When La3Li3Bi4 in I-43d is calculated with HSE06, the theoretical Eg^dir is 0.749 eV.

We ran LDA on CaCdGe2As4 in P1 and found that its theoretical Eg^dir is 0.381 eV.

We ran HSE06 on trigonal Cs2Li4UO6 in P-3m1 and found that its theoretical Eg^dir is 4.194 eV.

When monoclinic Al2Te2ClBr in Cm is calculated with revM06, the theoretical Eg^dir is 4.559 eV.

When tetragonal K2LiAg3V2O8 in P-4 (+1% isotropic strain within the (001) plane) is calculated with GW (G0W0 from r²SCAN), the theoretical Eg^dir is 3.400 eV.

We ran r2SCAN on MgTiF6 in P-31c and found that its theoretical Eg^dir is 5.335 eV.

When rhombohedral Pb5SnZnTe7 in R3m is calculated with HSE06, the theoretical Eg^dir is 0.938 eV.

When rhombohedral NaInO2 in R-3m (uniaxial strain ε = -1.6% along [1-100]) is calculated with r²SCAN0, the theoretical Eg^dir is 4.806 eV. In the lab, unstrained NaInO2 (rhombohedral delafossite, R-3m) shows a band gap of 3.9 eV (powder, diffuse reflectance spectroscopy).

We ran GW (G0W0 from r²SCAN) on triclinic Cd3Hg5O8 in P1 and found that its theoretical Eg^dir is 1.474 eV.

We ran DSH on orthorhombic C6H6N2O2 in Pna21 (under 4 GPa) and found that its theoretical Eg^dir is 5.285 eV.

When trigonal Ac2O3 in P-3m1 (-1% isotropic strain within the (0001) plane) is calculated with OFR2, the theoretical Eg^dir is 3.912 eV.

We ran revM06 on triclinic SrAg2SnS3Se in P1 (uniaxial strain ε = +1.5% along [010]) and found that its theoretical Eg^dir is 3.559 eV.